LiNaH2 in P4/mmm, no. 123 was studied in PBEsol, where its static dielectric constant equals 74.
HfZrO4 in P-4m2 (-1.5% biaxial strain in the (100) plane) was studied in r²SCAN, where its static dielectric constant equals 97. In experiments on Hf0.5Zr0.5O2 (alloy, mixed orthorhombic/tetragonal), the static permittivity is 36 (298 K, 10 nm ALD film, oxygen-rich (10 s ozone dose), 1 kHz, zero bias, small-signal capacitance).
Within PBEsol, wurtzite CdS in P63mc (-0.8% uniaxial strain along [11-20]) (remark: doubtful) is found to have a static dielectric constant of 10. Measurements on unstrained CdS (P63mc) find a static permittivity of 8.9 (300 K).
SnSiO4 in C2221, no. 20 was studied in PBE, where its static dielectric constant equals 5.
Within PBEsol, wurtzite BP is found to have a static dielectric constant of 9. Measurements on BP (F-43m) find a static permittivity of 11.
Zr2PbBaO6 in Pmm2, no. 25 ((001)-plane biaxial strain: -1%) was studied in PBEsol, where its static dielectric constant equals 60.
chalcopyrite AlCuSe2 in I-42d, no. 122 (+3% (001) biaxial strain, out-of-plane dimension fixed) was studied in PBEsol (remark: doubtful), where its static dielectric constant equals 11. In experiments on unstrained AlCuSe2 (I-42d), the static permittivity is 8.28 (in the basal plane, polarised infrared reflectivity).
Mg4S2SeTe in P3m1 (-3% biaxial strain in the (0001) plane) was studied in PBE (remark: doubtful), where its static dielectric constant equals 7.
LuKS2 in R-3m, no. 166 ((10-10)-plane biaxial strain: +1.5%) was studied in PBEsol, where its static dielectric constant equals 12.
TiZrPb2O6 in P4mm, no. 99 was studied in PBEsol, where its static dielectric constant equals 130. When PbZr0.5Ti0.5O3 (tetragonal perovskite, mainly c-axis oriented, slight rhombohedral content, P4mm) is measured, the static permittivity is 250 (film, along c, 300 K, LCR meter).
Within r²SCAN, AlGa2PAs2 in P3m1, no. 156 ((11-20)-plane biaxial strain: -1.5%) is found to have a static dielectric constant of 12.
Within PBE, InScN2 in P4/nmm, no. 129 (remark: doubtful) is found to have a static dielectric constant of 55.
TiSiO4 in I-4 (on the lattice of SnSiO4) was studied in PBE, where its static dielectric constant equals 5. In the lab, Ti0.5Si0.5O2 (alloy) shows a static permittivity of 23 (sol-gel film calcined at 600 C, 0.5 kHz to 13 MHz, approximate).
InGaAlP3 in P3m1 (+1.5% shear strain between [0001] and [11-20]) was studied in PBE (remark: doubtful), where its static dielectric constant equals 13.
Within PBE, Al2PAs in P-4m2, no. 115 (+3% [100]/[001] shear strain) is found to have a static dielectric constant of 11.
BiOBr in Pnma, no. 62 ((001)-plane biaxial strain: +0.75%) was studied in r²SCAN, where its static dielectric constant equals 26.